When Ta4W4CuRu (Cmmm) is calculated with r2SCAN, the mean atomic volume is 16.2 Å^3/atom.
We ran r2SCAN on Ta2ZrMoP4 (Pmm2) and found that its mean atomic volume is 16.1 Å^3/atom.
We ran PBEsol+D3(BJ) on Cs2RbKCl3F (Pm) and found that its mean atomic volume is 32.0 Å^3/atom.
We ran PBEsol on Au4Mg3In5 (P-43m) and found that its mean atomic volume is 22.3 Å^3/atom.
We ran r²SCAN+SOC on Zr2PtSi2 (Immm) and found that its mean atomic volume is 16.9 Å^3/atom.
When Rb2AcYS4 (P2/m) is calculated with PBEsol, the mean atomic volume is 29.2 Å^3/atom.
We ran revTPSS on BaRu2SiP (I4mm) and found that its mean atomic volume is 19.5 Å^3/atom.
We ran optB88-vdW on MgCu2SiS2TeSe (P1) and found that its mean atomic volume is 22.5 Å^3/atom.
We ran PET-OMat-S (machine-learned potential) on AgS2 (Cc) and found that its mean atomic volume is 22.5 Å^3/atom.
We ran MACE-MPA-0 (machine-learned potential) on Pb5Si3 (Amm2) and found that its mean atomic volume is 33.0 Å^3/atom.
When Be2CdSe3 (Cc) is calculated with HISS, the mean atomic volume is 20.2 Å^3/atom.
When IrAlS (Pmn21) is calculated with PET-OMat-S (machine-learned potential), the mean atomic volume is 16.5 Å^3/atom.
We ran PBEsol on sodium selenide (Na2Se) (Fdd2) and found that its mean atomic volume is 24.9 Å^3/atom. Experiment gives Na2Se (Fm-3m) a volume of 26.31 Å³/atom (diffraction).
We ran TPSS on Al3PAs2 (I-4m2) and found that its mean atomic volume is 22.4 Å^3/atom.
When silicon carbide (SiC) (Imm2) (under 15 GPa pressure) is calculated with PET-MAD-S 1.6 (machine-learned potential), the mean atomic volume is 10.1 Å^3/atom. In experiments on SiC (51-layer polytype, R3m) at ambient pressure, the volume is 10.34 Å³/atom (diffraction).
We ran LDA on ordered In0.4Ga0.6N (I-4m2) and found that its mean atomic volume is 12.6 Å^3/atom.